DFT results

Calculations on ordered In₀.₇₅Al₀.₂₅Sb₀.₇₅As₀.₂₅ [Pmm2] with PBEsol+D3 yield a cell volume per atom of 30.7 A^3/atom.
With r2SCAN+SOC, we obtain for HfCd [P4/nmm] a D(E) averaged from about 0.2 eV below to about 0.2 eV above E_F of 0.493 states/eV per atom.
Calculations on PbBrI [P2₁/m] with vdW-DF2 yield a computed minimum direct energy gap of 2.468 eV.
With GAM, we obtain for RbAgS [P63/mmc] a hole eff. mass (directional harmonic avg.) of 0.261 m₀, a G_VRH of 15.72 GPa, a Hill Young's modulus E_H of 39.46 GPa, a single-crystal elastic constant C11 of 62.52 GPa and a single-crystal elastic constant C12 of 24.48 GPa.
With SevenNet-0 (machine-learned potential), we obtain for ordered InAl₀.₇₅Ga₀.₂₅O₃ [P1̄] a lowest optical phonon frequency at Γ (imaginary shown as negative) of 91.26 cm-1.
Calculations on YZrIn₂ [Fm3̄m] with r²SCAN yield a mass per unit volume of 7.025 g cm⁻³, a mean nearest-neighbour distance of 3.157 Å, a cell parameter a of 7.290 Å and an average In-site bond length (8 nearest neighbors) of 3.157 Å.
Calculations on V₄CuGa [Cmmm] with LDA yield a computed E_gap of 0.00 eV.
Calculations on Sr₃Zn₂P₄ [C2/m] with LAK (remark: doubtful: it includes the strain energy of another functional's geometry) yield an E_form of -0.98 eV/atom.
With r²SCAN, we obtain for PtPbBiO₆ [P312] (+1.2% biaxial strain in the (0001) plane) a lowest optical phonon frequency at Γ (imaginary shown as negative) of 70.21 cm-1.
Calculations on Hf₂AlN MAX phase with HSE (remark: doubtful: it includes the strain energy of another functional's geometry) yield an E_form of -1.13 eV/atom.
Calculations on orthorhombic InS [Pnnm] with MN12-SX yield a computed minimum direct energy gap of 2.142 eV. Experimentally, InS (Pnnm) has a smallest direct gap of 2.44 eV (single crystal, 300 K, optical measurements).
Calculations on ordered In₀.₅Al₀.₅P₀.₂₅Sb₀.₅As₀.₂₅ [C2] with LDA yield a lowest optical phonon frequency at Γ (imaginary shown as negative) of 59.09 cm-1.
With r²SCAN, we obtain for FeCu₅Pt₂ [I4/mmm] (remark: not the ground state) a mass per unit volume of 12.53 g cm⁻³, a mean nearest-neighbour distance of 2.589 Å, a cell parameter a of 5.177 Å, a c lattice constant of 7.552 Å, an average distance from Fe to its 12 nearest neighbors of 2.616 Å and an average distance from Cu to its 12 nearest neighbors of 2.616 Å.
Calculations on GaAl5P5Sb [P3m1] with HISS yield a computed minimum direct energy gap of 1.252 eV.
Calculations on Hf3VCN3 [Pmmm] with PBEsol+SOC yield a largest orbital moment magnitude on any atom of 0.021 Bohr magnetons.
With GGA-PBEsol, we obtain for VIrO₄ [Cmmm] an E_form of -1.63 eV/atom.
With r²SCAN, we obtain for CuCrO2 [Cmcm] (+3% uniaxial strain along [100], other dimensions held) a magnetic moment per atom of 0.00 μB/atom.
With HSE, we obtain for Cu₂Ag₅ [C2/m] a D(E) averaged from about 0.2 eV below to about 0.2 eV above E_F of 0.223 states/eV per atom.
Calculations on ordered ZnSn₀.₅Si₀.₅N₂ [I4̄] (-1% biaxial strain in the (001) plane) with GGA-PBEsol yield an energy difference ΔE with respect to the unstrained lattice of 1.601 meV per atom and a ⟨σ_∥⟩ (tension positive) of -2.215 GPa.
Calculations on Ga₇As₆P [I4̄m2] with GGA-PBEsol (remark: without LO-TO splitting) yield a highest optical phonon frequency at Γ of 350 cm-1.
Calculations on TiCr₂CN₂ [P3m1] with BEEF-vdW yield a magnetic moment per atom of 0.09 μB/atom.
Calculations on Pt2Cu [C2/c] (on the lattice of Al2Cu) with GGA-PBEsol yield an electron-phonon mass enhancement parameter λ of 0.489 and a 300 K electron mean free path of 4.447 nm.
Calculations on SrPd₂Ga [R3̄m] with GGA-PBEsol yield a Debye temperature (elastic) of 229.1 K.
Calculations on Ba2LaNbO6 [C2/m] (+2% uniaxial strain along [010], other dimensions held) with DD-RSH-CAM+SOC yield a computed E_gap of 5.72 eV.
With vdW-DF-C09, we obtain for Au₃Zn [I4/mmm] an E_form of -0.14 eV/atom.
Calculations on PtPdCu₆ [P4/mmm] with MACE-MPA-0 (machine-learned potential) yield a G_VRH of 56.68 GPa, a Hill Young's modulus E_H of 150.7 GPa, a single-crystal elastic constant C11 of 186.8 GPa, a single-crystal elastic constant C12 of 126.7 GPa, a single-crystal elastic constant C13 of 128.0 GPa and a single-crystal elastic constant C33 of 185.9 GPa.
Calculations on Y2InGe [Amm2] with GGA-PBEsol yield an incompressibility of 75 GPa.
With PBE0, we obtain for LiAgGa₂Se₃Te [P1] a computed minimum direct energy gap of 2.795 eV.
With GGA-PBEsol, we obtain for InGaB2N4 [I-42m] (+1.6% biaxial strain in the (110) plane) a lowest optical phonon frequency at Γ (imaginary shown as negative) of 198.2 cm-1, a mean κ_lat (T = 300 K) of 26.74 W/mK and a lattice thermal conductivity (κ_xx + κ_yy + κ_zz)/3 at 300 K with one isotope per element of 27.10 W/mK.
Calculations on molybdenum mononitride [P6₃/mmc] (+2.4% biaxial strain in the (10-10) plane) with GGA-PBEsol yield a cell volume per atom of 10.1 A^3/atom. When unstrained MoN (P63mc) is measured, the volume is 10.01 Å³/atom (diffraction).
Calculations on ordered Ba₀.₅Sr₀.₅ZnSi [P3̄m1] with PET-OMat-S (machine-learned potential) yield an E_form of -0.40 eV/atom.
Calculations on Pt5Sn [C2/m] with GGA-PBEsol yield a D(E) averaged from about 0.2 eV below to about 0.2 eV above E_F of 0.744 states/eV per atom, a G_VRH of 48.96 GPa, a Hill Young's modulus E_H of 137.8 GPa, a Poisson's ratio (Hill) of 0.407, an isotropic aggregate V_P of 4.025 km/s and a transverse acoustic velocity v_T in polycrystalline form of 1.595 km/s.